{"compound": "TiSi", "space_group": "Cmmm", "system": "+2% uniaxial strain along [100]", "method": "PBEsol", "near-Fermi-level density of states (DOS, window half-width ≈ 0.2 eV) [states/eV per atom]": 0.528, "uniaxial stress σ (positive in tension) [GPa]": 2.002}
{"compound": "olivine FePO4", "method": "r²SCAN", "remark": "not the ground state", "density [g/cm3]": 3.789, "mean distance to the closest neighbouring atom [Å]": 1.593, "lattice parameter along the a axis [Å]": 8.657, "b-axis length [Å]": 6.471, "unit-cell edge length c [Å]": 4.719, "⟨d_NN⟩ (Fe site, 6-fold coordination) [Å]": 2.044, "experiment": "density = 3.75 g/cm³ (η, crystal structure), a = 9.814, b = 5.789, c = 4.782 Å (diffraction, on the paper's own axes)"}
{"compound": "Gd3La3Ga2O10", "space_group": "Fmm2", "method": "MACE-MPA-0 (machine-learned potential)", "minimum optical phonon frequency ω_min at the Γ point (imaginary modes negative) [cm-1]": -148.3}
{"compound": "PbZn3S4", "space_group": "P3m1", "method": "MACE-MPA-0 (machine-learned potential)", "minimum optical phonon frequency ω_min at the Γ point (imaginary modes negative) [cm-1]": 14.04}
{"compound": "wurtzite CdSe", "space_group": "P63mc", "method": "r²SCAN", "volume per atom [Å³/atom]": 29, "experiment": "volume = 28.05 Å³/atom (diffraction)"}
{"compound": "W2S3Se", "space_group": "P-6m2", "system": "P-6m2 order with 20% unlike pairs", "method": "HSE06", "theoretical bandgap [eV]": 1.1}
{"compound": "CdZn2S3", "space_group": "P3m1", "system": "+2.4% equibiaxial strain in (0001)", "method": "PBE", "minimum optical phonon frequency ω_min at the Γ point (imaginary modes negative) [cm-1]": 45.92, "one-third of the trace of the high-frequency dielectric tensor": 6.134, "orientationally averaged refractive index in the long-wavelength limit": 2.477}
{"compound": "Sr2TiSnO6", "space_group": "P4/mmm", "system": "[110], [001] shear strain component = +2.25%", "method": "PBEsol", "energy relative to the unstrained structure [meV per atom]": 2.012, "shear stress component [GPa]": 2.250}
{"compound": "MgAg5P", "space_group": "P4/mmm", "method": "PET-OMat-S (machine-learned potential)", "minimum optical phonon frequency ω_min at the Γ point (imaginary modes negative) [cm-1]": 64.67}
{"compound": "Mn2AlC2", "space_group": "Cmmm", "system": "in the Mn2AlB2 lattice", "method": "PBE", "mean distance to the closest neighbouring atom [Å]": 1.998, "⟨d_NN⟩ (C site, 2-fold coordination) [Å]": 1.743}
{"compound": "Zr3Si3N8", "space_group": "P-6", "method": "PBEsol", "volume per atom [Å³/atom]": 14}
{"compound": "PbSnCSe", "space_group": "R3m", "system": "P = 2 GPa", "method": "optB88-vdW", "volume per atom [Å³/atom]": 27}
{"compound": "Zn3TlPAs2", "space_group": "P-6m2", "system": "+1% (0001) biaxial strain, out-of-plane dimension fixed", "method": "optB88-vdW", "theoretical bandgap [eV]": 0.0}
{"compound": "Zr4Co4Sb3P", "space_group": "P-43m", "method": "PET-OMat-S (machine-learned potential)", "remark": "without LO-TO splitting", "ω_max(Γ) [cm-1]": 263}
{"compound": "Ti5NbN6", "space_group": "P-3m1", "method": "GFN1-xTB (tight binding)", "remark": "without LO-TO splitting", "ω_max(Γ) [cm-1]": 467}
{"compound": "antifluorite Mg2Pb", "method": "PBE+D3", "remark": "without LO-TO splitting", "ω_max(Γ) [cm-1]": 201}
{"compound": "fcc Mg", "method": "PBE", "incompressibility [GPa]": 36, "experiment": "Mg (P63/mmc): bulk modulus = 36.9 GPa"}
{"compound": "Sr2ZrRuO6", "space_group": "C2/m", "system": "+1% strain applied along the [100] axis", "method": "MACE-MPA-0 (machine-learned potential)", "volume per atom [Å³/atom]": 14}
{"compound": "PtPd2Ni3Si3", "space_group": "Amm2", "system": "-0.8% equibiaxial strain in (010)", "method": "PBE", "lattice parameter along the a axis [Å]": 3.480, "b-axis length [Å]": 10.74, "unit-cell edge length c [Å]": 6.139, "density [g/cm3]": 9.675, "mean distance to the closest neighbouring atom [Å]": 2.372, "shortest Si–neighbor distance in the first coordination shell [Å]": 2.329}
{"compound": "Li3La", "space_group": "Pm-3m", "method": "SCAN", "E_form [eV per atom]": 0.3}
{"compound": "MgO", "system": "sheet", "method": "PBE", "mean distance to the closest neighbouring atom [Å]": 2.001, "height difference Δz between the highest and lowest atoms [Å]": 0.000, "lattice parameter along the a axis [Å]": 2.830, "⟨d_NN⟩ (Mg site, 4-fold coordination) [Å]": 2.001}
{"compound": "rock-salt YAs", "space_group": "Fm-3m", "method": "r²SCAN", "volume per atom [Å³/atom]": 25, "experiment": "volume = 24.21 Å³/atom (diffraction)"}
{"compound": "TaMo3S8", "space_group": "P-6m2", "system": "+1.5% equibiaxial strain in (0001)", "method": "GFN1-xTB (tight binding)", "remark": "doubtful: it relaxed to a cell whose proportions differ from the given one's by over 8%", "theoretical bandgap [eV]": 0.0}
{"compound": "Al2AsSb", "space_group": "P-4m2", "system": "P-4m2 order", "method": "PBEsol", "lattice parameter along the a axis [Å]": 4.188, "unit-cell edge length c [Å]": 5.931, "density [g/cm3]": 4.002, "mean distance to the closest neighbouring atom [Å]": 2.534}